Calculations on ScInGaN3 in Imm2 with PBEsol yield a polycrystalline transverse sound velocity of 3.137 km/s and a Debye temperature from elastic constants of 439.0 K.
With PBEsol, we obtain for SnSi3O8 in No. 71 a polycrystalline transverse sound velocity of 5.404 km/s and a Debye temperature from elastic constants of 861.1 K.
Calculations on ZnCd2SeTe2 in No. 44 with LDA yield a polycrystalline transverse sound velocity of 1.740 km/s and a Debye temperature from elastic constants of 189.8 K.
Calculations on Ge2Si in No. 12 with r²SCAN yield a polycrystalline transverse sound velocity of 3.701 km/s and a Debye temperature from elastic constants of 435.2 K.
With vdW-DF-cx, we obtain for rock-salt magnesium selenide a polycrystalline transverse sound velocity of 3.366 km/s and a Debye temperature from elastic constants of 401.6 K.
With LDA, we obtain for B1 cadmium telluride (in the HgTe lattice) a polycrystalline transverse sound velocity of 1.877 km/s and a Debye temperature from elastic constants of 210.2 K. In experiments on unstrained CdTe (zinc blende, F-43m), the Debye temperature is 163 K (from elastic constants). In experiments on unstrained CdTe (zincblende, F-43m), the transverse speed of sound is 1.7 km/s (300 K).
Calculations on columbite-type stannic oxide with vdW-DF yield a polycrystalline transverse sound velocity of 3.232 km/s and a Debye temperature from elastic constants of 455.7 K. In experiments on SnO2 (P42/mnm), the Debye temperature is 570 K. In experiments on SnO2 (cassiterite, P42/mnm), the transverse speed of sound is 3.4 km/s.
Calculations on silicon in No. 206 with PBEsol yield a polycrystalline transverse sound velocity of 4.839 km/s and a Debye temperature from elastic constants of 608.5 K. Experimentally, Si (Ia-3) has a Debye temperature of 517 K (polycrystal, calorimetric, low-temperature heat capacity). Experimentally, Si (Fd-3m) has a transverse speed of sound of 5.84 km/s (approximate, anisotropic).
Calculations on YSc4InN6 in Cm with PBEsol yield a polycrystalline transverse sound velocity of 4.921 km/s and a Debye temperature from elastic constants of 709.9 K.
With r2SCAN+D3(BJ), we obtain for ZrSe2 in Pca21 a polycrystalline transverse sound velocity of 2.490 km/s and a Debye temperature from elastic constants of 291.4 K.
With GFN1-xTB (tight binding), we obtain for wurtzite indium(III) phosphide in No. 186 a polycrystalline transverse sound velocity of 2.382 km/s and a Debye temperature from elastic constants of 266.1 K. In experiments on InP (F-43m), the Debye temperature is 420 K. In experiments on InP (zincblende, F-43m), the transverse speed of sound is 3.1 km/s (300 K).
Calculations on GaIn2YN4 in No. 8 with PBE yield a polycrystalline transverse sound velocity of 2.753 km/s and a Debye temperature from elastic constants of 368.7 K.